La4Bi3Te (space group I4/mmm, No. 139); DFT-r2SCAN; bulk modulus 53 GPa
Lu6Ge4O17 (space group P2/c, No. 13); DFT-HSE06; magnetic moment 0.00 μB per atom
Al2SiTe (space group I-42d, No. 122); AMSET without the carriers' screening of phonons (r²SCAN's bands fitted to HSE06's, with spin-orbit coupling); mobility of holes at 600 K by AMSET 61 cm²/(V s); peak power factor with holes at 600 K by AMSET 32.1 μW/(cm K²); Seebeck coefficient with 10¹⁹ holes per cm³ at 600 K by AMSET 387 μV/K; peak figure of merit with holes at 600 K for an assumed lattice 0.87; mobility of holes at 600 K by AMSET along the second-best axis 66 cm²/(V s); rate at which polar phonons scatter holes in the pure crystal at 600 K 45.3 per ps
Dy2Fe15Co2C (111) surface (space group C2/m, No. 12); DFT-r2SCAN; surface energy 2.06 J/m²
Nb2NiAs (space group P21/m), (001) surface, no spin; DFT-r2SCAN; work function 3.39 eV
anti-CdI2-type Ti2O (space group P-3m1); DFT-PBEsol; resistivity at 300 K of a square wire 8 nm wide 24.7 μΩ cm
GaGeO3 (space group P-31m, No. 162); r²SCANh; magnetic moment 0.00 μB per atom
LuZr2N3 (010) surface (space group Immm, No. 71); DFT-r2SCAN; work function 1.84 eV
Ti2MoIr (space group Fm-3m, No. 225); DFT-r2SCAN; magnetic moment 0.00 μB per atom
Hf4TaN4 (space group I4/m, No. 87); DFT-r2SCAN; bulk modulus 263 GPa
monoclinic fergusonite lutetium niobate; r²SCAN with independent particles and HSE06's gap, at 589 nm; birefringence at 589 nm, if that lies below the direct gap 0.130; refractive index at 589 nm, if that lies below the direct gap 2.18
Ga-jadeite (NaGaSi2O6); DFT-r2SCAN; bulk modulus 129 GPa; vs lab value: bulk modulus 122 GPa (clinopyroxene, 300 K)
Cd3SeS2 (space group Imm2, No. 44); DFT-r2SCAN; formation energy -0.79 eV per atom
MgGa2Te4 (space group I-4, No. 82); strained cells' stresses (r²SCAN+rVV10); longitudinal modulus, as AMSET was given it 55 GPa
GeTe (space group Pnma); HSE06, on the structure from r²SCAN+D4; electronic permittivity in HSE06 15.70; vs lab value: GeTe (R3m): electronic permittivity 36 (295 K)
Ti5O2 (510) surface (space group C2/c, No. 15); DFT-r2SCAN; surface energy 1.98 J/m²